Computed values

With DFT (LDA), we obtain for ZnSrSO5 (space group C2/c) a calculated direct gap E_g,dir of 1.508 eV.
With HSE06+D3(BJ), we obtain for tellurium trioxide (space group Pnnm) a calculated direct gap E_g,dir of 2.763 eV.
With hybrid DFT (HSE06), we obtain for Ga2In4P3As3 (space group P3m1) a calculated direct gap E_g,dir of 0.773 eV.
Calculations on delafossite CuYO2 (space group R-3m) (+2.4% (0001) biaxial strain, out-of-plane dimension fixed) with GLLB-SC yield a calculated direct gap E_g,dir of 5.344 eV.
Calculations on CuLaS2 (space group P3m1) (at 1 GPa) with DFT (PBEsol) yield a calculated direct gap E_g,dir of 1.870 eV.
With MS0, we obtain for Cu3PS4 (space group Pmn21) (-1.5% biaxial strain in the (010) plane) a calculated direct gap E_g,dir of 1.685 eV.
Calculations on AgCa2LiI6 (space group R3) with PBEsol0+SOC yield a calculated direct gap E_g,dir of 4.611 eV.
With SCAN0, we obtain for LiMgSeI (space group R3m) a calculated direct gap E_g,dir of 5.084 eV.
Calculations on Ba4As2HBr (space group R-3m) (+3% biaxial strain in the (0001) plane) with hybrid DFT (HSE06) yield a calculated direct gap E_g,dir of 2.037 eV, a total energy per atom referenced to zero strain of 8.462 meV per atom and a ⟨σ_∥⟩ (tension positive) of 1.160 GPa.
With hybrid DFT (HSE06), we obtain for Pb3Sn2S3Se2 (space group R3m) (at 2 GPa) a calculated direct gap E_g,dir of 0.226 eV.
With DSH, we obtain for diphosphorus trisulfide (space group Pnma) a calculated direct gap E_g,dir of 1.475 eV.
With RS-DDH, we obtain for SrTlSCl (space group R3m) a calculated direct gap E_g,dir of 3.998 eV.
Calculations on Be2FrBO3F2 (space group R32) ((0001)-plane biaxial strain: -2%) with BEEF-vdW yield a calculated direct gap E_g,dir of 5.388 eV.
With AM05, we obtain for Au2MgO4 (space group I41/a) a calculated direct gap E_g,dir of 1.562 eV.
With GW (G0W0 from r²SCAN), we obtain for Ag2AsOF5 (space group Imm2) a calculated direct gap E_g,dir of 4.813 eV.
With hybrid DFT (HSE06), we obtain for Sn2SSe3 (space group C2) a calculated direct gap E_g,dir of 2.365 eV.
Calculations on GaAl2BAs4 (space group P3m1) with r²SCAN-L yield a calculated direct gap E_g,dir of 0.232 eV.
With DFT (r2SCAN), we obtain for Sn2ZrS6 (space group R-3) (with the lattice vectors of ZrSn2Se6) a calculated direct gap E_g,dir of 1.013 eV.
With WC, we obtain for TaNbP2O10 (space group Amm2) a calculated direct gap E_g,dir of 2.811 eV.
Calculations on MgSn3Se2Te2 (space group R3m) (with the lattice vectors of Pb3MgSe2Te2) with DFT (r2SCAN) yield a calculated direct gap E_g,dir of 0.763 eV.
Calculations on Al2BP3 (space group Imm2) ((001)-plane biaxial strain: +1.5%) with hybrid DFT (HSE06) yield a calculated direct gap E_g,dir of 1.946 eV.
Calculations on MgBaTe2 (space group R3m) with SCAN yield a calculated direct gap E_g,dir of 2.036 eV.
Calculations on RbPtO6I (space group P312) (-1.6% biaxial strain in the (11-20) plane) with N12-SX yield a calculated direct gap E_g,dir of 4.000 eV.
With mBJ, we obtain for Zn2MgO3 (space group P3m1) ((0001)-plane biaxial strain: +3%) a calculated direct gap E_g,dir of 3.010 eV. Experimentally, Zn2MgO3 (alloy, P63mc) has a band gap of 3.99 eV (film, optical transmission).
With mBJ, we obtain for PbHf2SiO8 (space group Cmm2) a calculated direct gap E_g,dir of 2.913 eV.
With evGW0@r²SCAN, we obtain for GaAg2NaCl6 (space group R3) a calculated direct gap E_g,dir of 4.684 eV.
With r²SCAN0, we obtain for NbAu3Te4 (space group P-43m) ((110)-plane biaxial strain: -1%) a calculated direct gap E_g,dir of 2.519 eV.
Calculations on CaBa2Na3P2As (space group Amm2) (with the lattice vectors of Na3Ba2CaP2Sb) with hybrid DFT (HSE06) yield a calculated direct gap E_g,dir of 1.766 eV.
With DD-RSH-CAM+SOC, we obtain for pyrochlore Lu2Ti2O7 (space group Fd-3m) (+0.5% biaxial strain in the (001) plane) a calculated direct gap E_g,dir of 5.467 eV.
With HSE06+D3(BJ), we obtain for Cd2MgCl6 (space group C2/m) a calculated direct gap E_g,dir of 5.366 eV, a harmonic mean of the directional hole effective masses of 1.520 m0, a Hill shear modulus of 12.08 GPa, a Young's modulus (Voigt–Reuss–Hill average) of 31.11 GPa and a Poisson's ratio ν_H in the Hill approximation of 0.288.
With r²SCAN+D3(BJ), we obtain for diamond-cubic germanium a calculated direct gap E_g,dir of 0.474 eV.
With DFT (PBEsol), we obtain for InGa3Al2P6 (space group Pmm2) a calculated direct gap E_g,dir of 1.291 eV.